First-principles data

Compound  Symmetry  System  observed  Method  Remark  Result
CsVN2  Fd-3m  -  -  PBE0+SOC  -  calculated band gap 1.88 eV
MgCo4Te2Se3  P1  -  -  PBEsol+SOC  -  density of electronic states g(E) within roughly 0.2 eV on either side of the Fermi level 0.820 states/eV per atom; largest local spin magnetic moment μ_spin 0.509 Bohr magnetons; maximum absolute m_orb over all atomic sites 0.035 Bohr magnetons
CuHf3N4  Pm-3m  -  -  LDA  -  density of electronic states g(E) within roughly 0.2 eV on either side of the Fermi level 0.290 states/eV per atom
Ti2VMoC4  R3m  -  -  PBEsol  -  calculated band gap 0.00 eV
Ba4PBr5  Immm  -  -  PET-OMat-S (machine-learned potential)  -  cell volume per atom 41.3 A^3/atom
SrTiF6  R-3  -  -  r²SCAN  -  ε_∞ (isotropic average) 1.973; isotropically averaged refractive index n(λ → ∞) 1.405; optical birefringence (extraordinary minus ordinary) 0.000
Al3PSb2  P3m1  under uniaxial strain of +1.6% in the [0001] direction, other dimensions fixed  -  LC-ωPBE  -  calculated band gap 5.41 eV
chalcopyrite CuGaS2  -  -  volume 18.75 Å³/atom (diffraction)  r²SCAN  -  cell volume per atom 18.6 A^3/atom
Ir4Pd2InGa5  I4/mmm  -  -  PET-OMAD-S (machine-learned potential)  -  cell volume per atom 14.5 A^3/atom
Mg3Hg3Se2S4  Cm  -  -  PET-MAD-S 1.6 (machine-learned potential)  -  cell volume per atom 25.6 A^3/atom
pyrite-type SiO2  -  under an applied pressure of 6 GPa  SiO2 (rutile (stishovite), P42/mnm) at ambient pressure: highest zone-centre phonon 967 cm⁻¹ (Raman scattering)  r²SCAN  without LO-TO splitting  ω_max(Γ) 848 cm⁻¹
BaNi2Ge2  Fmmm  -  -  r²SCAN  -  density of electronic states g(E) within roughly 0.4 eV on either side of the Fermi level 0.571 states/eV per atom; highest zone-center phonon frequency of the computed cell 258.1 cm⁻¹
Cs2K2CdP2  R-3m  -  -  PET-MAD-S 1.6 (machine-learned potential)  -  ΔH_f -0.47 eV per atom
InB4P4Sb  Imm2  -  -  SCAN  doubtful: it includes the strain energy of another functional's geometry  ΔH_f -0.02 eV per atom
ordered Ba0.5Sr0.5AgP  P-3m1  -3.6% (0001) biaxial strain  -  N12  -  energy relative to the unstrained structure 33.03 meV/atom; direction-averaged in-plane stress σ_ip (positive for tension) -6.531 GPa
SrCo2Ge2  I4/mmm  -  -  HSE06  -  wavenumber of the lowest-lying optical phonon at the Brillouin zone centre (negative if imaginary) 142.0 cm⁻¹
Ti6CSb  R-3  -  -  PBEsol  doubtful  phonon contribution to the basal-plane electrical resistivity at 300 K 74.02 μΩ·cm; c-axis electron-phonon resistivity at 300 K 70.03 μΩ·cm; e-ph coupling constant 0.285; 300 K electron mean free path 3.450 nm
FrRb2TaO4  I-42m  -1% (001) biaxial strain  -  HSE06  -  calculated band gap 4.85 eV
Pb4MgSe2Te3  R3m  -  -  r²SCAN  -  CBM effective mass 0.23 m0
CrGa2S4  P-3m1  +1.5% (0001) biaxial strain  -  rVV10  without LO-TO splitting  ω_max(Γ) 338 cm⁻¹
CoSn2  Fm-3m  -0.5% (001) biaxial strain  -  r²SCAN  -  wavenumber of the lowest-lying optical phonon at the Brillouin zone centre (negative if imaginary) 145.6 cm⁻¹
Te  R-3  under an applied pressure of 1 GPa  Te (P3121) at ambient pressure: volume 34.00 Å³/atom (diffraction)  r2SCANh  -  cell volume per atom 35.0 A^3/atom
ordered In0.4Ga0.4Al0.2P  Imm2  -  -  PET-OMAD-S (machine-learned potential)  without LO-TO splitting  ω_max(Γ) 420 cm⁻¹
L21 MnFe2Ga  Fm-3m  -  -  OFR2  not the ground state  ΔH_f -0.08 eV per atom
Ir3Ga  P4/mmm  -  -  SevenNet-l3i5 (machine-learned potential)  -  bulk modulus 270 GPa
VFeSb  P63/mmc  -1.5% uniaxial strain along [1-100]  -  PBEsol  doubtful  magnetic moment per atom 0.17 μB per atom
Li2CoSnS4  I-42m  -  -  r²SCAN  -  magnetic moment per atom 0.38 μB per atom
Ta3Pd  Pm-3n  -  -  PBEsol  without LO-TO splitting  ω_max(Γ) 246 cm⁻¹
CsRb2MgBr5  Immm  -  -  PBEsol+D3(BJ)  -  CBM effective mass 0.35 m0
InGaAsSb  P4mm  +1.5% biaxial strain in the (001) plane  -  HSE06  -  cell volume per atom 26.5 A^3/atom
MgLaNi2P2  P-3m1  -  -  HSE06  -  calculated band gap 0.00 eV
BaZrF6  Fm-3m  -  BaZrF6 (Cmme): volume 15.02 Å³/atom (293 K, diffraction)  LDA  -  cell volume per atom 23.3 A^3/atom